As measured, Si3N4 (Fd-3m) has a band gap of 5.05 eV. According to PBE0, gamma-trisilicon tetranitride has a computed direct band gap of 5.530 eV.
At the DFT (PBE) level, GaAl2P2As (Cm) (+3% biaxial strain in the (001) plane, other dimensions held) shows a computed direct band gap of 1.232 eV.
Experimentally, Ga0.6In0.4P (alloy, F-43m) has a band gap of 1.85 eV (approximate; 30-35 nm film made by In ion implantation of GaP(111) and annealing). According to HSE06@PBE, Ga₃In₂P₅ (C2, monoclinic) has a computed direct band gap of 2.093 eV.
Experiment gives unstrained HgI2 (P42/nmc) a band gap of 2.15 eV (298 K, direct). At the GW (G0W0 from PBE) level, alpha-mercury diiodide (P4₂/nmc, tetragonal) (+2.4% isotropic strain within the (001) plane) shows a computed direct band gap of 1.912 eV.
In experiments on MgO2Zn (alloy, P63mc), the band gap is 4.5 eV (film). At the mBJ level, MgO₂Zn (P3m1, trigonal) (-1% isotropic strain within the (0001) plane) shows a computed direct band gap of 3.200 eV.
At the DFT (r2SCAN) level, MgHgZn2O4 (P3m1) (+2.25% shear strain between [0001] and [1-100]) (remark: doubtful: the gap is so narrow that the bands may be crossed or inverted) shows a computed direct band gap of 0.144 eV.
At the r2SCAN0 level, ScPO4 (I-4) shows a computed direct band gap of 7.842 eV.
According to hybrid DFT (HSE06), HfO₆Si₂ (C2, monoclinic) has a computed direct band gap of 7.065 eV.
According to WC, Hf₂O₈TiZr (P2/m, monoclinic) (+1.5% axial strain along [001] at fixed cross-section) has a computed direct band gap of 2.297 eV.
In experiments on SiO2 (P42/mnm), the optical gap is 8.75 eV (single crystal, 290 K, optical absorption threshold). According to r2SCANh, α-quartz silicon(IV) oxide (P3₂21, trigonal) has a computed direct band gap of 7.709 eV.
At the DFT (PBEsol) level, Hf₃O₈Zr (Amm2, orthorhombic) (uniaxial strain ∥ [001]: +1%) shows a computed direct band gap of 4.523 eV.
According to hybrid DFT (HSE06), cubic germanium(II) telluride (Fm3̄m, cubic) has a computed direct band gap of 0.290 eV.
At the DFT (PBE) level, lead(II) titanate (Amm2, orthorhombic) (keeping the BaTiO₃ lattice) shows a computed direct band gap of 2.647 eV.
According to HSE06@PBE, K₄P₂Zn (R3̄m, rhombohedral) has a computed direct band gap of 1.759 eV.
At the WC level, smithsonite (zinc(II) carbonate) ((0001) plane strained biaxially by +1.5%, remaining dimensions unchanged) shows a computed direct band gap of 4.713 eV.
Experiment gives unstrained ScNbO4 (monoclinic wolframite-type, P2/c) a band gap of 4.8 eV (powder, UV-vis diffuse reflectance). According to HSEsol, wolframite-type scandium orthoniobate (P2/c, monoclinic) (+2% isotropic strain within the (001) plane) has a computed direct band gap of 5.001 eV.
According to DFT (PBE), Ba3HfTi2O9 (Pmm2) (+1.6% biaxial strain in the (001) plane) has a computed direct band gap of 2.447 eV.
According to PBE0@PBE, GeSi (R3̄m, rhombohedral) (-1% isotropic strain within the (112̄0) plane) has a computed direct band gap of 2.039 eV.
According to DFT (LDA), LiO₆RbTa₂ (R3m, rhombohedral) has a computed direct band gap of 2.589 eV.
According to revPBE, MgS₂Zn (P3m1, trigonal) has a computed direct band gap of 2.502 eV.
According to PBE+D3, In₂SSe (Pmn2₁, orthorhombic) (-0.8% isotropic strain within the (001) plane) has a computed direct band gap of 1.577 eV.
At the PBE0@PBE level, HfO₄Sn (Cmmm, orthorhombic) (keeping the SnGeO₄ lattice) shows a computed direct band gap of 5.710 eV.
At the DFT (PBE) level, BaO₆SrZr₂ (P4/mmm, tetragonal) shows a computed direct band gap of 3.547 eV.
At the HSE06@PBE level, InNbO₂Te₂ (P2₁, monoclinic) (uniaxial strain ∥ [001]: -2%) shows a computed direct band gap of 1.164 eV.
At the HSE06@PBE level, CdS₂Se₂Zn₃ (P3m1, trigonal) ((0001) plane strained biaxially by -3.6%, remaining dimensions unchanged) shows a computed direct band gap of 1.604 eV.
At the hybrid DFT (HSE06) level, a 2D slab of NbReS₂Te₂ (+1.2% in-plane biaxial strain) shows a computed direct band gap of 1.758 eV.
At the GW (G0W0 from PBE) level, bismuth oxyselenide (I4/mmm, tetragonal) (uniaxial strain ∥ [001]: -4.5%) shows a computed direct band gap of 1.895 eV.
Measurements on unstrained LaAlO3 (R-3c) find a band gap of 5.6 eV (single crystal, optical measurement). According to PBE+D3(BJ), cubic lanthanum aluminium oxide (Pm3̄m, cubic) ((111) plane strained biaxially by +4.5%, remaining dimensions unchanged) has a computed direct band gap of 3.359 eV.
According to DFT (r2SCAN), Ge₇Si₃ (Imm2, orthorhombic) has a computed direct band gap of 1.087 eV.
At the HSE06@PBE level, GeMg₂O₆Si (R3, rhombohedral) (-1% isotropic strain within the (0001) plane) shows a computed direct band gap of 6.819 eV.
As measured, LaNbO4 (monoclinic fergusonite, C2/c) has a band gap of 4.35 eV (powder, UV-vis diffuse reflectance). According to hybrid DFT (HSE06), lanthanum orthoniobate (P4̄m2, tetragonal) has a computed direct band gap of 3.446 eV.
According to HSE06@PBE, Sn7ZnO8 (Pmm2) (-0.5% biaxial strain in the (001) plane) has a computed direct band gap of 1.866 eV.